Calculated properties

PET-OMat-S (machine-learned potential) run on intermetallic Co₂ZnSn (space group Fm-3m, #225), +0.8% biaxial strain in the (110) plane finished: mean atomic volume = 13.7 Å3/atom
PBE0 run on K2TiCl2I4 (space group C2/m) finished: mean atomic volume = 37.0 Å3/atom
MACE-MPA-0 (machine-learned potential) run on Y4Pb7Ge (space group Cm) finished: aggregate shear-wave velocity VS = 1.645 km s⁻¹, Debye temperature from elastic constants = 179.6 K
r2SCAN run on calcium oxide (CaO) (space group P6₃/mmc, #194) finished: lowest zone-centre optic mode frequency (negative when imaginary) = 183.6 cm⁻¹, average ε∞ = 3.592, n_avg (long-wavelength limit, mean over directions) = 1.895, birefringence (ne − no) = 0.034 [observed: CaO (lime, cubic, Fm-3m): refractive index 1.837 (at 589 nm); CaO (rocksalt, Fm-3m): electronic permittivity 3.33]
r2SCAN run on GaScAl3N5 (space group P1) finished: Γ-point frequency of the computational cell's topmost phonon branch = 708.0 cm⁻¹, GaAl₄N₅–GaSc₄N₅ mixing energy (I-4 endmembers as reference) = 36.10 meV/atom
HSE06 run on intermetallic Sc₂Al₃ (space group P4/m, #83) finished: N(E) within ~0.2 eV of EF = 0.442 states/eV per atom
r²SCAN+rVV10+SOC run on VZrS₃Te (space group P3m1, #156) finished: theoretical VBM–CBM gap = 0.00 eV
optB86b-vdW run on intermetallic TaNi₄Cu (space group F-43m, #216) finished: mean atomic volume = 11.9 Å3/atom
PBEsol run on Y3Fe2Mg (space group P4/mmm) finished: crystallographic density Dx = 5.213 g/cm3, mean nearest-neighbour distance = 2.955 Å, lattice parameter a = 3.382 Å, c-axis lattice parameter = 11.22 Å, Mg-site bond length averaged over the 14 nearest neighbours = 3.451 Å
N12 run on barium niobium oxide (BaNb₂O₆) (space group Pbam, #55) (remark: doubtful) finished: hole effective mass (harmonic mean over directions) = 2.003 mₑ
r2SCAN run on Al₄InP₂Sb₃ (space group R3m, #160) finished: crystallographic density Dx = 4.040 g/cm3, mean nearest-neighbour distance = 2.537 Å, lattice parameter a = 4.212 Å, c-axis lattice parameter = 52.16 Å, Sb-site bond length averaged over the 4 nearest neighbours = 2.655 Å
LDA run on Sc2N (space group P63mc) finished: elastic stiffness c33 = 201.8 GPa, elastic stiffness c44 = 28.87 GPa, ν_VRH = 0.281, longitudinal wave velocity of the polycrystalline aggregate = 7.043 km s⁻¹, aggregate shear-wave velocity VS = 3.887 km s⁻¹, Debye temperature from elastic constants = 520.3 K
PBEsol run on intermetallic Sc₃Ti₃Ru₂Al₄ (space group I4/mmm, #139) finished: lowest zone-centre optic mode frequency (negative when imaginary) = 125.0 cm⁻¹
AM05 run on Zr₂N₂O (space group C2/m, #12) finished: formation energy from the elements = -2.26 eV/atom
r2SCAN run on VCr3B2 (space group Fmm2) (remark: doubtful: the cell and its end members may not have kept one structure) finished: Cr₂B–V₂B mixing energy (I4/mcm endmembers as reference) = -2.089 meV/atom
PET-MAD-S 1.6 (machine-learned potential) run on Cd₂GeSiAs₄ (space group I-42m, #121) finished: mean atomic volume = 24.8 Å3/atom
PBEsol run on cubic perovskite CrBaO₃ (remark: not the ground state) finished: formation energy from the elements = -2.40 eV/atom
SevenNet-l3i5 (machine-learned potential) run on potassium rubidium oxide (KRbO) (space group P4/nmm, #129) (remark: without LO-TO splitting) finished: highest Γ-point phonon frequency = 333 cm⁻¹
r²SCAN+rVV10 run on ZrTeH2 (space group R-3m) finished: mean atomic volume = 14.9 Å3/atom
r²SCAN+SOC run on intermetallic TaMo₆ (space group R-3m, #166) finished: mean atomic volume = 15.9 Å3/atom
HSE06 run on Au2Ni3Sn2 (space group R-3m) finished: theoretical VBM–CBM gap = 0.00 eV
r²SCAN+D3(BJ) run on potassium sodium zinc oxide (KNaZnO₂) (space group C2/c, #15) finished: mean atomic volume = 14.6 Å3/atom [observed: KNaZnO2 (P21/c): volume 15.13 Å³/atom (diffraction)]
PBEsol run on TiZnSi (space group Cmcm) finished: N(E) within ~0.2 eV of EF = 0.644 states/eV per atom, G_VRH = 60.32 GPa, E_VRH = 154.5 GPa, Drude plasma energy ħω_p averaged over directions = 3.883 eV, directionally averaged resistivity–mean free path product = 13.48 10⁻¹⁶ Ω m², ν_VRH = 0.281
HSE06 run on Hg3ZnSe4 (space group R3m) finished: theoretical VBM–CBM gap = 0.19 eV
r2SCAN run on cadmium magnesium zinc telluride (CdMgZnTe₃) (space group Cm, #8) finished: mean atomic volume = 32.4 Å3/atom
r2SCAN run on AlBAs₂ (space group P-4m2, #115), +0.75% biaxial strain in the (001) plane finished: mean atomic volume = 18.2 Å3/atom
r2SCAN run on Ru₂LaGeAs (space group I4mm, #107) finished: N(E) within ~0.2 eV of EF = 0.425 states/eV per atom, Drude plasma energy ħω_p averaged over directions = 3.912 eV, ħω_p,ab = 3.077 eV, ħω_p,c = 5.195 eV, directionally averaged resistivity–mean free path product = 16.95 10⁻¹⁶ Ω m², ρλ figure of merit for basal-plane transport = 25.78 10⁻¹⁶ Ω m²
HSE06+D3 run on Hf2TiS6 (space group P-3m1), +1% biaxial strain in the (0001) plane finished: out-of-plane strain ε⊥ for the (0001) orientation = -0.310 %
HSE06 run on strontium palladium copper germanide (SrPdCuGe₂) (space group I-4m2, #119), at 4 GPa (remark: without LO-TO splitting) finished: highest Γ-point phonon frequency = 217 cm⁻¹
HSE06 run on Pt7Au (space group Fm-3m) finished: lowest zone-centre optic mode frequency (negative when imaginary) = 78.59 cm⁻¹
PET-OMat-S (machine-learned potential) run on Al₂GaP₂Sb (space group Imm2, #44) finished: G_VRH = 37.11 GPa, E_VRH = 93.76 GPa, ν_VRH = 0.263, Vickers hardness (empirical model) = 5.604 GPa, longitudinal wave velocity of the polycrystalline aggregate = 5.665 km s⁻¹, aggregate shear-wave velocity VS = 3.212 km s⁻¹
SevenNet-0 (machine-learned potential) run on SrOF (space group C2/m, #12) finished: lowest zone-centre optic mode frequency (negative when imaginary) = 84.61 cm⁻¹